Calculated properties

| Compound | Space group | Case | measured | Theory | Calculated band gap [eV] |
|---|---|---|---|---|---|
| Ge<sub>2</sub>Sb<sub>2</sub>Te<sub>5</sub> (010) surface | No. 8 | slab thickness = 12.0 Å | bulk Ge2Sb2Te5 (amorphous): optical gap 0.7 eV (Tauc gap, r = 2, approximate, Tauc plot) | DFT-PBE | 0.41 |
| C14 HfAl<sub>2</sub> (10-10) surface | No. 194 | slab thickness = 13.5 Å | - | DFT-PBEsol | 0.00 |
| cubic K2SiF6 | Fm-3m | (110) surface, 11.4 Å film | bulk K2SiF6 (Fm-3m): optical gap 9.6 eV (powder, 7.3 K, exciton peak in synchrotron VUV luminescence excitation spectrum) | HSEsol | 8.97 |
| MgZnTe2 | P3m1 | (11-20) surface, 13.4 Å film | - | DFT-PBE | 1.89 |
| 1T-SnSe2 | P-3m1 | sheet, 1 layer | bulk SnSe2 (1T layered hexagonal (trigonal), P-3m1): band gap 1.0 eV (optical absorption) | DFT (LDA) | 0.64 |
| TiGeO<sub>4</sub> (010) surface | No. 65 | slab thickness = 13.0 Å | - | vdW-DF2 | 1.28 |
| zincblende CuCl (110) surface | - | slab thickness = 3.8 Å | bulk CuCl (F-43m): band gap 3.4 eV | DFT-HSE06 | 3.10 |
| Sc<sub>2</sub>AlN<sub>3</sub> | No. 12 | - | - | DFT-PBEsol | 0.28 |